DFT results

trigonal Nb$_{2}$C (space group P$\bar{3}$m1) by MACE-MPA-0 (machine-learned potential) => lowest zone-center optical phonon frequency (negative if imaginary) 153.0 cm^-1
monoclinic Cs$_{3}$AlO$_{3}$ (space group P2$_{1}$/c), sheared by +4.5% between the [100] and [010] axes by PET-OMat-S (machine-learned potential) => total energy per atom referenced to zero strain 0.783 meV atom⁻¹, shear stress σ$_{s}$ 0.176 GPa
HgIn (space group R-3m), -2.4% biaxial strain in the (0001) plane by r²SCAN (remark: doubtful: the k-mesh, or the interpolation on it, may be too coarse) => total energy per atom referenced to zero strain 4.273 meV atom⁻¹, mean in-plane stress σ$_{∥}$ (positive = tensile) -1.361 GPa
rhombohedral In$_{4}$P$_{2}$AsSb (space group R3m) by r2SCAN+D3(BJ)-ATM+SOC => formation energy -0.29 eV/atom
rhombohedral Ge$_{3}$Si (space group R3m) by PET-OMat-S (machine-learned potential) => atomic volume 22.9 Å^3/atom
orthorhombic Sc$_{2}$InGaN$_{4}$ (space group Pmm2), -0.5% equibiaxial strain in (001) by PET-OMAD-S (machine-learned potential) => atomic volume 11.0 Å^3/atom
Fe3SeTe2 (space group P4mm), -1.5% uniaxial strain along [100] by PBE+D3(BJ) => DOS within ~0.4 eV of E$_{F}$ 0.717 states/eV per atom, degree of spin polarisation around E$_{F}$ 5.23 %, max. atomic spin moment m$_{s}$ 2.074 μ_B, total energy per atom referenced to zero strain 0.863 meV atom⁻¹, σ (uniaxial, tension positive) -0.951 GPa
monoclinic SnSi$_{5}$C$_{4}$Ge$_{2}$ (space group Cm) by SevenNet-l3i5 (machine-learned potential) => atomic volume 14.6 Å^3/atom
rhombohedral Cd$_{2}$AsI (space group R3m) by PBE+D3(BJ) => crystal density 5.376 g/cm3, mean distance to the closest neighbouring atom 2.677 Å, lattice parameter a 4.502 Å, cell parameter along the c axis 22.53 Å, average distance from the I site to its 4 nearest neighbors 3.106 Å
tetragonal ScAgV$_{2}$O$_{6}$ (space group I$\bar{4}$2m) by GGA-PBEsol => calculated energy gap 0.00 eV
matlockite-type SrFBr (space group P4/nmm), -3% uniaxial strain along [110], other dimensions held by GGA-PBE => static k value 9.1
hexagonal TiRuP (space group P$\bar{6}$2m), at 2 gigapascals by GGA-PBEsol => atomic volume 13.3 Å^3/atom
PbSi2N4 (space group P21/m) by GGA-PBEsol => crystal density 5.847 g/cm3, mean distance to the closest neighbouring atom 1.783 Å, lattice parameter a 8.088 Å, cell parameter along the b axis 3.084 Å, cell parameter along the c axis 8.308 Å, interaxial angle β in the conventional cell 118.9 degrees
CsCl-type CoSi (space group Pm-3m), +3.6% biaxial strain in the (111) plane by r²SCAN => atomic volume 11.0 Å^3/atom
In4PAs3 (space group R3m) by GFN1-xTB (tight binding) => bulk modulus 56 GPa
YSc2Al3N6 (space group Cm) by r²SCAN => formation energy -1.59 eV/atom
I₆LiSbTl₂ (space group Fm3̄m, #225) by r²SCAN => effective mass of electrons 0.38 m_e
akimotoite (MgSiO3) (space group R-3), -3% biaxial strain in the (0001) plane by GW (G0W0 from PBEsol) => calculated energy gap 8.98 eV; vs experimental value: unstrained MgSiO3 (enstatite, Pbca): band gap = 8.8 eV (300 K, normal-incidence specular reflectance)
tetragonal Cr$_{2}$MoO$_{9}$ (space group P4/mmm) by r²SCAN (remark: doubtful: it includes the strain energy of another functional's geometry) => formation energy -1.42 eV/atom
C15 HfV$_{2}$, -2% equibiaxial strain in (001) by SevenNet-0 (machine-learned potential) => atomic volume 16.2 Å^3/atom; vs experimental value: unstrained HfV2 (Fd-3m): volume = 16.80 Å³/atom (diffraction)
tetragonal KLaNb$_{2}$O$_{6}$ (space group P4/mmm) by GGA-PBEsol => atomic volume 12.9 Å^3/atom
monoclinic LiInCo$_{2}$O$_{4}$ (space group C2/m) by RPBE => formation energy -1.08 eV/atom
hexagonal ZrMoN$_{2}$ (space group P$\bar{6}$m2), +1.5% equibiaxial strain in (0001) by DFT-LDA => DOS within ~0.2 eV of E$_{F}$ 0.286 states/eV per atom, ⟨v$_{F}$⟩ 2.277 10⁵ m/s
cubic Li$_{2}$PtGa (space group F$\bar{4}$3m) by r²SCAN => DOS within ~0.2 eV of E$_{F}$ 0.324 states/eV per atom, ⟨v$_{F}$⟩ 9.057 10⁵ m/s